Calculated properties

Within MACE-MPA-0 (machine-learned potential), Mo3Mn3Ir3SiGe2 (space group No. 44) is found to have a formation energy of -0.26 eV/atom.
Mg4PdSn (space group No. 97) was studied in rMS-RPBEl, where its density of states within about 0.2 eV of the Fermi level equals 0.418 states/eV per atom.
Within r2SCAN, LaRhTe (space group F-43m) is found to have a formation energy of -1.27 eV/atom.
Within HSE06, Zn2SnO4 (space group No. 74) is found to have a formation energy of -1.44 eV/atom.
Within HSE06+D3, GaBrI2 (space group No. 8) is found to have a mean distance from the Ga site to its 4 nearest neighbours of 2.534 Å.
YZrBi (space group No. 129) was studied in SevenNet-0 (machine-learned potential), where its bulk modulus equals 69 GPa.
Within HSE06, AgNaCdSiS4 (space group No. 82) (cell parameters taken from AgCuCdSiS4) is found to have a lowest optical phonon at the zone centre (negative if imaginary) of 17.40 cm⁻¹.
Au3AlGa2Se6 (space group C2/m) was studied in PBEsol, where its formation energy equals -0.32 eV/atom.
Within r2SCAN, Rh2O3(II)-type Ga2O3 ((010) in-plane biaxial strain of +1%, no out-of-plane cell relaxation) (remark: without LO-TO splitting) is found to have a highest zone-center phonon of 714 cm-1. As measured, unstrained Ga2O3 (monoclinic beta, C2/m) has a highest zone-centre phonon of 766.7 cm⁻¹ (single crystal, 300 K, Raman scattering).
Ti2Se (space group No. 194) was studied in OFR2, where its volume equals 17.2 Å³/atom. In experiments on Ti2Se (Pnnm), the volume is 16.46 Å³/atom (diffraction).
K4NaLi3S2Se2 (space group Fmm2) was studied in PBEsol, where its bulk modulus equals 27 GPa.
Within r2SCAN, ordered Cd0.5Hg0.5Se (space group No. 8) is found to have a lowest optical phonon at the zone centre (negative if imaginary) of 19.18 cm⁻¹.
Within EAM (force field), L12 PdCu3 (space group Pm-3m) (remark: without LO-TO splitting) is found to have a highest zone-center phonon of 252 cm-1.
Ag3Bi (space group Pmmn) was studied in MACE-MPA-0 (machine-learned potential), where its shear modulus (Hill average) equals 11.93 GPa, its Young's modulus (Hill average) equals 33.60 GPa, its highest zone-centre vibration of the computed cell equals 121.4 cm⁻¹, its Poisson's ratio (Hill average) equals 0.409, its longitudinal speed of sound in a polycrystal equals 2.739 km/s and its transverse speed of sound in a polycrystal equals 1.076 km/s.
Within HSE06, Cu2Hg2Sc2TeS5 (space group No. 1) is found to have a theoretical band gap of 1.52 eV.
Z-phase NbCrN (+3% shear deformation between [100] and [001]) was studied in LAK, where its density of states within about 0.2 eV of the Fermi level equals 0.368 states/eV per atom.
Within r2SCAN, Cs2RbBr3 (space group No. 164) is found to have an electron effective mass of 0.39 m_e.
Within evGW0@r²SCAN, Al6P2AsSb3 (space group No. 156) is found to have a theoretical band gap of 1.17 eV.
Cu2HgGeS2Te2 (space group No. 5) (+1% equibiaxial strain in (010)) was studied in r2SCAN, where its lowest optical phonon at the zone centre (negative if imaginary) equals 39.28 cm⁻¹.
Within r2SCAN, LiO (space group P42/mnm) (at 3 GPa) (remark: doubtful: two programs disagree under PBEsol) is found to have a lowest optical phonon at the zone centre (negative if imaginary) of 94.93 cm⁻¹.
Ca2SnSe3 (space group No. 164) was studied in PBEsol, where its formation energy equals -1.48 eV/atom.
SrGaSn3 (space group No. 107) was studied in PBEsol, where its Drude plasma energy (mean over directions) equals 6.172 eV, its Drude plasma energy (in the basal plane) equals 7.367 eV, its Drude plasma energy (along c) equals 2.391 eV, its resistivity times mean free path, ρλ (mean over directions) equals 13.86 10⁻¹⁶ Ω m², its resistivity times mean free path, ρλ (in the basal plane) equals 10.11 10⁻¹⁶ Ω m² and its resistivity times mean free path, ρλ (along c) equals 53.84 10⁻¹⁶ Ω m².
BaSn2Te3 (space group No. 164) was studied in r2SCAN, where its hole mass (harmonic mean over directions) equals 0.201 m_e.
MgP2 (space group No. 33) was studied in PET-OMAD-S (machine-learned potential), where its shear modulus (Hill average) equals 22.57 GPa, its Young's modulus (Hill average) equals 59.41 GPa, its Poisson's ratio (Hill average) equals 0.317, its longitudinal speed of sound in a polycrystal equals 6.359 km/s, its transverse speed of sound in a polycrystal equals 3.295 km/s and its elastic Debye temperature equals 386.3 K.
Hf3Te2SeH3I3 (space group No. 8) was studied in SevenNet-l3i5+D3(BJ) (machine-learned potential), where its bulk modulus equals 65 GPa.
AgCuZnSiTe4 (space group I-4) was studied in r2SCAN, where its formation energy equals -0.21 eV/atom.
Within HSE06, TiPd5 (space group No. 65) is found to have a density of states within about 0.2 eV of the Fermi level of 0.271 states/eV per atom.
Pt4S3O (space group I-42m) was studied in r2SCAN, where its electron effective mass equals 1.19 m_e.
AuTaF6 (space group No. 132) was studied in BLYP, where its theoretical band gap equals 1.61 eV.
Within HSE06, ScHfRhZn (space group No. 99) (remark: doubtful: it includes the strain energy of another functional's geometry) is found to have a formation energy of -0.69 eV/atom.
Within PBEsol, NiPdZn2As2 (space group P-4m2) (remark: without LO-TO splitting) is found to have a highest zone-center phonon of 239 cm-1.
BAlAs2 (space group Pmm2) (+3% biaxial strain in the (001) plane) was studied in DD-RSH-CAM, where its theoretical smallest direct gap equals 0.841 eV.